HSE gives neutral V(S) in HfZrO₃S (Pmm2) (24-atom cell) a calculated largest gap near EF of 1.857 eV and a calculated occupied-unoccupied gap of 1.677 eV.
SCAN predicts that the barium aluminum silicide BaAlSi (P6̄m2) (remark: doubtful: it includes the strain energy of another functional's geometry) has an enthalpy of formation of -0.45 eV/atom.
PET-OMat-S+D3(BJ) (machine-learned potential) gives HgMg3S2Te2 (P3m1) a mean atomic volume of 27.8 A^3/atom.
GGA-PBE gives the (110) intermetallic CoPtPdNi surface (P4mm) (5.6 Å film) a work function φ of 4.77 eV.
r2SCAN+D3(BJ) gives an isolated sheet of gallium sulfide GaS (P6̄m2) (1 layer) an electron affinity (EA) of 3.73 eV.
GGA-PBEsol predicts that the indium aluminum phosphide In₄AlP₅ (R3m) has an enthalpy of formation of -0.26 eV/atom.
LAK gives the (001) TiGe₂O₆ surface (C2) (17.3 Å film) an ionization energy of 8.78 eV.
GGA-PBE predicts that Sb(Sn) in kesterite Cu₂ZnSnS₄ (1 in 4) has a unit cell dimension a of 5.487 Å, a cell length c of 10.95 Å, a mean dopant-site bond length (CN = 4) of 2.567 Å and a volumetric strain based on volume per atom of 0.747 %.
MACE-MPA-0+D3(BJ) (machine-learned potential) predicts that Mg4ZnO5 (I4/mmm) has a mean atomic volume of 9.5 A^3/atom.
GGA-PBE gives Ga₂Te₂S (Cc) a mean nearest-neighbour (NN) distance of sulfur for a coordination number of 2 of 2.369 Å and a mean nearest-neighbour (NN) distance of tellurium for a coordination number of 2 of 2.631 Å.
GGA-PBEsol predicts that the (010) surface of thallium vanadium oxide TlVO₃ (Pbcm) (16.4 Å film) has an electron affinity (EA) of 4.26 eV.
revPBE predicts that Sb substituting for Ge in a sheet of GeSe (1 in 16) has a calculated largest gap near EF of 0.695 eV and a calculated occupied-unoccupied gap of 0.000 eV.
r²SCAN predicts that Si(P) in Al₂NP (R3m) (1 in 7) (remark: doubtful: it includes the strain energy of another functional's geometry) has a ΔE_sub of 2.92 eV.
r²SCAN predicts that GeC2Si3N8 (Pm) has a mean nearest-neighbour (NN) distance of germanium for a coordination number of 4 of 1.829 Å and a mean nearest-neighbour (NN) distance of carbon for a coordination number of 4 of 1.545 Å.
When LaH2 (Fm-3m) is measured, the formation enthalpy is -208 kJ/mol (roughly). GGA-PBEsol gives fluorite-type LaH₂ (Fm3̄m) an enthalpy of formation of -0.67 eV/atom.
In experiments on undoped SiC (3C, F-43m), the band gap is 2.3 eV (indirect). GFN1-xTB (tight binding) gives a neutral Si vacancy in 3C-SiC (F-43m) (54-atom cell) a calculated largest gap near EF of 1.603 eV and a calculated occupied-unoccupied gap of 0.000 eV.